DFT results

Task: estimate the TM result for tetragonal ScPtCo₂ (P4/mmm) (↑↓↑↓ spin order).
Answer: magnetic moment per atom 0.00 Bohr magnetons per atom

Task: estimate the PET-MAD-S 1.6 (machine-learned potential) result for monoclinic ZrScAg₈ (C2/m) (remark: without LO-TO splitting).
Answer: highest phonon wavenumber at q = 0 (without LO–TO splitting) 244 cm^-1

Q: What does r²SCAN give for hexagonal AuNiS₂ (P6₃/mmc)?
A: The formation energy per atom is -0.32 eV atom⁻¹.

Q: What does SevenNet-0 (machine-learned potential) give for tetragonal UAu₂Ge₂ (I4/mmm) (remark: not the ground state)?
A: The minimum optical phonon frequency ω_min at the Γ point (imaginary modes negative) is 17.14 cm^-1.

Task: estimate the r²SCAN result for monoclinic K₂TeBr₄I₂ (C2/m) ((010) plane strained biaxially by -1%).
Answer: directionally averaged hole effective mass (harmonic mean) 1.138 m_0, strain energy Es 0.583 meV/atom and mean in-plane normal stress in the tension-positive convention -0.219 GPa

Task: estimate the HSE result for ZrRhAl (P-62m).
Answer: minimum optical phonon frequency ω_min at the Γ point (imaginary modes negative) 91.92 cm^-1

Q: What does r²SCAN give for hexagonal Ba₂Cu₂BiAs (P6̄m2) (at a pressure of 0.5 GPa)?
A: The average volume per atom is 27.7 A^3/atom.

Q: What does HSE give for rhombohedral CaSb₂RuO₆ (R3) (-3% [0001] uniaxial strain) (remark: doubtful)?
A: The calculated band gap is 1.56 eV.

Q: What does GGA-PBEsol give for monoclinic FePd₈Cu₂ (C2/m)?
A: The minimum optical phonon frequency ω_min at the Γ point (imaginary modes negative) is 90.44 cm^-1.

Task: estimate the PET-OMAD-S (machine-learned potential) result for tetragonal Ti₅In₁₁ (P4mm).
Answer: average volume per atom 20.0 A^3/atom

Q: What does r2SCAN+D3(BJ) give for rhombohedral Bi₂SbGaS₆ (R3m) (at a pressure of 6 GPa)?
A: The average volume per atom is 21.2 A^3/atom.

Task: estimate the r2SCAN0 result for cubic Rb₂TeBr₆.
Answer: calculated band gap 3.45 eV
When it is measured, the optical gap is 2.0 eV (300 K, diffuse reflectance).

Q: What does LDA give for tetragonal HgIrLi₂ (I4/mmm)?
A: The mean density of states in a window of roughly ±0.2 eV centred on EF is 0.336 states/eV per atom.

Task: estimate the HSE06+D3(BJ) result for trigonal InSiTe₃ (P3̄1m) (+1.5% [112̄0]/[11̄00] shear strain).
Answer: strong optical absorption onset E_onset at 10 μm⁻¹ 1.845 eV, spectral reflectance at 589 nm 37.35 %, real part of the complex refractive index at 589 nm 3.913, imaginary refractive index (589 nm) 0.919, real part of the complex refractive index at 193 nm 1.713 and imaginary refractive index (193 nm) 2.593

Q: What does GFN1-xTB (tight binding) give for trigonal Pt₅SSe₈Te (P3m1) ((0001) plane strained biaxially by +0.75%)?
A: The mean density of states in a window of roughly ±0.4 eV centred on EF is 0.324 states/eV per atom.

Task: estimate the PBEsol+D3(BJ) result for monoclinic C₁₂H₈AgN₅O₃ (C2) (at a pressure of 4 GPa).
Answer: electron effective mass m* 1.80 m_0

Q: What does TM give for orthorhombic ZrNbCN (Pmma) ((001) plane strained biaxially by -0.5%)?
A: The spectral reflectance at 589 nm is 39.05 %, the real part of the complex refractive index at 589 nm is 2.401, the imaginary refractive index (589 nm) is 2.047, the real part of the complex refractive index at 193 nm is 2.255 and the imaginary refractive index (193 nm) is 2.317.

Q: What does r²SCAN give for tetragonal ZrTl₂ (I4₁/amd)?
A: The average volume per atom is 23.6 A^3/atom.

Task: estimate the r²SCAN result for Sr2FePtO6 (R-3).
Answer: mean density of states in a window of roughly ±0.2 eV centred on EF 0.368 states/eV per atom, spin polarisation of the electronic states near the Fermi level -59.22 % and largest on-site spin moment 3.979 Bohr magnetons

Task: estimate the GGA-PBEsol result for tetragonal Ta₂WGe₂ (P4/mbm) ((001) plane strained biaxially by +3%).
Answer: mean density of states in a window of roughly ±0.2 eV centred on EF 0.603 states/eV per atom, strain energy Es 26.10 meV/atom and mean in-plane normal stress in the tension-positive convention 8.071 GPa

Task: estimate the MS0 result for orthorhombic Ti₂As (Pnma).
Answer: average volume per atom 15.9 A^3/atom

Q: What does rMS-RPBEl give for trigonal PdNi₂ (P3̄m1) ((0001) plane strained biaxially by +0.75%)?
A: The magnetic moment per atom is 0.61 Bohr magnetons per atom.

Q: What does HSE give for tetragonal Y₂Pb (P4/nmm)?
A: The formation energy per atom is -0.64 eV atom⁻¹.

Q: What does LAK give for orthorhombic Ca₂HfNb₃Ir₄ (C222) (at a pressure of 4 GPa)?
A: The mean density of states in a window of roughly ±0.2 eV centred on EF is 0.338 states/eV per atom.